Simulation summary

compound & space group & case & measured & functional & volume per atom [Å³/atom] \\
\hline
α-NaFeO2-type SrHfN$_{2}$ & R-3m & - & - & DFT-LDA & 13.7 \\
RbMg$_{4}$P$_{2}$As & P4/mmm & - & - & GGA-PBEsol & 24.6 \\
Mg$_{2}$SiGeO$_{6}$ & C2/m & - & - & SCAN+rVV10 & 8.5 \\
zirconium diselenide & R-3m & - & - & r2SCAN+rVV10 & 26.4 \\
AsP & P-3m1 & at p = 6 GPa & - & vdW-DF-C09 & 19.0 \\
Cs2Na2CdP2 & R-3m & - & - & GGA-PBEsol & 34.9 \\
AgZn2GaTe4 & I-42m & - & - & DFT-LDA & 27.9 \\
In$_{4}$N$_{3}$Sb & P3m1 & - & - & r²SCAN & 20.2 \\
Sr$_{2}$Mg$_{3}$O$_{5}$ & Immm & - & - & HSE & 12.9 \\
sodium hydrogen sulfide & P2$_{1}$/m & - & - & AM05 & 17.2 \\
B3 aluminum arsenide & - & -0.75% (110) biaxial strain & unstrained AlAs (F-43m): volume = 22.67 Å³/atom (diffraction) & GGA-PBEsol & 22.7 \\
BaSbBiO$_{6}$ & P312 & - & - & PBEsol+U & 16.5 \\
H$_{2}$AsPZrO$_{6}$ & P3 & - & - & SevenNet-0+D3(BJ) (machine-learned potential) & 13.4 \\
Cd5ZnSTe5 & P3m1 & - & - & Stillinger-Weber (force field) & 31.3 \\
luzonite-type InGa$_{3}$P$_{4}$ & P-43m & - & - & PBEsol0 & 21.0 \\
CdZn$_{3}$Te$_{4}$ & P-4m2 & - & - & GGA-PBEsol & 29.4 \\